- KNa2Sb (Fm-3m), +1.6% biaxial strain in the (001) plane: GGA-PBEsol ρ_calc 2.969 g/cm^3, average nearest-neighbor distance ⟨dNN⟩ 3.350 Å, minimum distance from Na to its nearest neighbors 3.350 Å, d_max from Na to its first coordination shell 3.350 Å, (001) out-of-plane strain -1.302 %
- ordered Mg0.8Zn0.2O (#71), P = 8 GPa: GGA-PBEsol theoretical E_gap 3.5 eV
- HfTaB4 (#71): MACE-MPA-0 (machine-learned potential) K0 279 GPa
- HgI3 (#5): GGA-PBEsol theoretical Eg^dir 1.739 eV
- MoIrNiZn (I-4m2): GGA-PBEsol atomic volume 13 Å³/atom
- HfZr2TiN4 (#47): r2SCAN meta-GGA (remark: doubtful: it includes the strain energy of another functional's geometry) ΔEf -1.9 eV atom⁻¹
- Be2Cd3STe4 (Imm2), at 6 GPa: GGA-PBEsol atomic volume 24 Å³/atom
- InScAl3N5 (#160), uniaxial strain ∥ [0001]: -2.4%: r2SCAN meta-GGA strain averaged over the two transverse directions 0.563 %
- 2H-MoTe2 (#194), under biaxial strain of -3% in the (0001) plane: r2SCAN+rVV10 unit cell dimension a 3.440 Å, lattice parameter c 14.44 Å, ρ_calc 7.883 g/cm^3, average nearest-neighbor distance ⟨dNN⟩ 2.705 Å, minimum distance from Te to its nearest neighbors 2.705 Å, d_max from Te to its first coordination shell 2.705 Å [measured: unstrained MoTe2 (2H, P63/mmc): a = 3.519, c = 13.964 Å (slightly Te-deficient, MoTe2-x with x 0.01 to 0.1); unstrained MoTe2 (P63/mmc): density = 7.7 g/cm³]
- ZnCd4SSe4 (Imm2): HSE06 hybrid DFT lowest zone-centre optic mode frequency (negative when imaginary) 37.09 cm^-1
- NiAuCu2 (#160): r2SCAN meta-GGA lowest zone-centre optic mode frequency (negative when imaginary) 60.79 cm^-1
- RbTlBa2Br6 (R3): WC ΔEf -2.0 eV atom⁻¹
- SrCaNI (#164): TM ΔEf -1.3 eV atom⁻¹
- PtNiAgAl3 (#99): GGA-PBEsol DOS within ~0.2 eV of EF 0.295 states/eV per atom, isotropic shear modulus μ (Hill approximation) 44.65 GPa, Young's modulus (Voigt–Reuss–Hill average) 121.9 GPa, c11 184.2 GPa, c12 130.3 GPa, c13 140.9 GPa
- rutile GeO2 (P42/mnm): HSE06 hybrid DFT theoretical Eg^dir 3.739 eV [measured: band gap = 4.68 eV (rutile, 10 K, optical absorption)]
- SrCa3TeS3 (#38): HSE06 hybrid DFT (remark: doubtful: it includes the strain energy of another functional's geometry) mixing energy relative to SrCa3S4 and SrCa3Te4 in the Cmmm structure 64.70 meV per atom